Ti2Fe3Si (space group P63/mmc) by r²SCAN -> formation enthalpy -0.49 eV/atom; vs experimental value: Ti2Fe3Si (alloy, P63/mmc): formation enthalpy = -335.4 kJ/mol, or -0.5794 eV/atom (isoperibolic calorimetry)
BiMnVO₅ (space group P1̄) by PBEsol+DMFT at 600 K, paramagnetic -> maximum root-mean-square z component of the instantaneous local moment in DMFT 4.83 μ_B, largest long-lived local moment of the paramagnet along a single axis from dynamical mean-field theory 4.81 μ_B, Eg (DMFT, paramagnetic) 2.66 eV; vs experimental value: band gap = 1.8 eV (powder, diffuse reflectance)
Co₅Ni (space group P6̄2m) by PBEsol+DMFT at 600 K with a fixed double counting, paramagnetic -> DMFT bandgap Eg in the PM phase 0.0 eV, DMFT mass enhancement 2.12, linear specific-heat coefficient γ (DMFT, per f.u.) 94.7 mJ/(mol K²), maximum root-mean-square z component of the instantaneous local moment in DMFT 1.62 μ_B, largest long-lived local moment of the paramagnet along a single axis from dynamical mean-field theory 0.77 μ_B
TmNiSn (space group Pnma) by r²SCAN+rVV10 (remark: 4f moments left out) -> total magnetic moment per atom 0.00 μB/atom
Fe₂Co₂Ge(112̄0) (space group R3̄m) by r²SCAN -> E_surf 2.00 J m-2
GdFeSb₃ (space group Pbcm) by r²SCAN -> ρ_calc 7.98 g cm⁻³, energy above the convex hull of competing phases 58 meV per atom, atomization energy per atom 3.75 eV/atom, DOS(EF) 0.37 per eV per atom
Cu₆Al₅(112) (space group Cm) by r²SCAN -> E_surf 1.01 J m-2
titanium disulfide (TiS₂) (space group P3̄m1) by r²SCAN -> elastic shear modulus 23 GPa, E-modulus 56 GPa
nickel trialuminide (NiAl₃) (space group Pnma) by r²SCAN -> theoretical E_gap 0.00 eV; vs experimental value: band gap = 0 eV (metallic, no gap)
LiCuO (space group I4/mmm) by r²SCAN -> theoretical E_gap 1.49 eV
Cd₃Se₂S (space group Cmc2₁) by r²SCAN+rVV10 -> formation enthalpy -0.75 eV/atom
Mn₅O₈ (space group C2/m) by r²SCAN+U -> stabilisation energy of the lowest-energy order found (collinear or non-collinear) with respect to the candidate's own magnetic order 0.0 meV per magnetic atom, energy lowering due to spin noncollinearity with the structure frozen 0.0 meV per magnetic atom, energy gain of noncollinear order over the lowest collinear state 0.0 meV per magnetic atom, stabilisation energy of non-coplanar magnetic order with respect to the lowest-energy planar or collinear order 0.0 meV per magnetic atom, ΔE = E(FM) − E(lowest order, noncollinear included) 1 meV per magnetic atom, magnetization allowing for noncollinear spins 0.00 T
HfTiO4 (space group P21212) by HSE -> total magnetic moment per atom 0.00 μB/atom
Ti₂NbC₃ (space group Immm) by r²SCAN -> bulk elastic modulus 281 GPa
Bi3SeS2 (space group P-3m1) by r²SCAN+D4 -> total magnetic moment per atom 0.00 μB/atom
Fe3Al2Si (space group P-3m1) by r²SCAN+DMFT at 600 K with a fixed double counting, paramagnetic -> DMFT bandgap Eg in the PM phase 0.0 eV, DMFT mass enhancement 1.40, linear specific-heat coefficient γ (DMFT, per f.u.) 19.7 mJ/(mol K²), maximum root-mean-square z component of the instantaneous local moment in DMFT 1.59 μ_B, largest long-lived local moment of the paramagnet along a single axis from dynamical mean-field theory 0.30 μ_B
Co2Si3 (space group Pcca) by r²SCAN -> formation enthalpy -0.19 eV/atom
rutile iridium oxide(310) by r²SCAN -> workfunction 5.81 eV
Zn₂GeS₄ (space group I4̄2m) by a calculation of effective masses (r²SCAN on HSE06's structure, without spin-orbit coupling) -> effective electron mass mn* in the direction of lowest mass 0.29 m_0, effective electron mass mn* in the direction of largest mass 0.38 m_0, electron DOS mass 0.31 m_0, CB to CB+1 separation ΔE at the CBM k-point 0.85 eV, smallest vertical gap to the next band up among states near the conduction band edge 0.79 eV, energy separation between the CBM and the opposite-spin conduction band edge 0.00 eV
phosphoric acid (H₃PO₄) (space group R3) by diffusion Monte Carlo on cohesion (with LDA's fixed nodes, against r²SCAN+rVV10) -> DMC correction to the cohesive energy -0.06 eV/atom
Li₃V₅O₈ (space group R3̄m) by r²SCAN -> elastic shear modulus 88 GPa, E-modulus 222 GPa
CaGeN (space group P4/nmm) by r²SCAN+rVV10 -> volume 15.7 Å^3/atom
HfBi (space group Cmcm) by derived from the RPA on formation and cohesion (on r²SCAN's orbitals) -> E_form(RPA) of the compound, normalized to one Bi atom -0.55 eV
MnPd₃O₈(101̄1) (space group R3̄m) by r²SCAN -> VBM depth below vacuum 5.78 eV
GdScSi (space group I4/mmm) by r²SCAN -> elastic shear modulus 52.4 GPa, E-modulus 128 GPa
V₃Zn₂N (space group P4₁32), double counting: fixed, bands: pbesol, kelvin: 600 by PBEsol+DMFT at 600 K with a fixed double counting -> proportion of states on the magnetic ions at the poorer edge of the DMFT band gap, defined as 0 if the gap is absent or set by a broad band 0.00 %
K2HgGeSe4 (space group I-42m), (110) surface by r²SCAN (remark: may be polar) -> E_surf 0.73 J m-2
Y₃MnO₇ (space group Amm2) by r²SCAN -> volume 12.3 Å^3/atom
wurtzite-derived Zn₃WN₄ by r²SCAN -> ρ_calc 7.43 g cm⁻³, energy above the convex hull of competing phases -188 meV per atom, atomization energy per atom 4.36 eV/atom
orthorhombic silicon disulfide by r²SCAN -> elastic shear modulus 6 GPa, E-modulus 16 GPa
MgGaAlS₄ (space group I4̄) by HSE -> theoretical E_gap 4.23 eV
clinopyroxene CaMnSi₂O₆ by r²SCAN+U -> bulk elastic modulus 107 GPa; vs experimental value: bulk modulus = 97.3 GPa (single crystal, high-pressure single-crystal X-ray diffraction)